Computed values

Q: What does r²SCAN+rVV10 give for Co6Hf7 (space group R-3m)?
A: The formation enthalpy is -0.2 eV/atom.

Q: What does optB88-vdW give for AuInTe2 (space group I-42d)?
A: The formation enthalpy is -0.2 eV/atom.

Task: estimate the MS2 result for SrTlO6Br (space group P312) (remark: doubtful: it includes the strain energy of another functional's geometry).
Answer: formation enthalpy -0.6 eV/atom

Q: What does r²SCAN+rVV10 give for I6MgSn2 (space group C2/m)?
A: The formation enthalpy is -1.0 eV/atom.

Task: estimate the r²SCAN+rVV10 result for VSnS2Se2 (space group C2/m).
Answer: formation enthalpy -0.7 eV/atom

Task: estimate the r²SCAN+D3(BJ) result for CdO4Rb2Ti (space group I-4).
Answer: formation enthalpy -2.3 eV/atom

Task: estimate the SCAN result for Cu4Nb3 (space group I4/mmm) (remark: doubtful: it includes the strain energy of another functional's geometry).
Answer: formation enthalpy 0.2 eV/atom

Q: What does PBEsol give for HfPd6Sn (space group P4/mmm)?
A: The formation enthalpy is -0.7 eV/atom.

Q: What does PBEsol give for Ag2CoCu3Sn6 (space group P3m1)?
A: The formation enthalpy is 0.0 eV/atom.

Task: estimate the PET-OMat-S (machine-learned potential) result for TaCo6Al5 (space group Cmmm).
Answer: formation enthalpy -0.5 eV/atom

Q: What does LDA give for CoPd5Si3 (space group I-4m2) (remark: doubtful: it includes the strain energy of another functional's geometry)?
A: The formation enthalpy is -0.6 eV/atom.

Q: What does PET-OMat-S (machine-learned potential) give for AgCuGaInSe4 (space group I-4)?
A: The formation enthalpy is -0.4 eV/atom.

Q: What does MACE-MPA-0 (machine-learned potential) give for Ti2Cu3 (space group Cmcm)?
A: The formation enthalpy is -0.1 eV/atom.
Experiment gives Ti2Cu3 (P4/nmm) a formation enthalpy of -46.8 kJ/mol (calorimetry).

Task: estimate the r2SCAN result for Hg2P4PbSi (space group I-4).
Answer: formation enthalpy 0.0 eV/atom

Q: What does PBEsol give for AlPd2Y (space group P63/mmc)?
A: The formation enthalpy is -0.9 eV/atom.

Q: What does PET-OMat-S (machine-learned potential) give for N2NbV (space group Fdd2)?
A: The formation enthalpy is -1.1 eV/atom.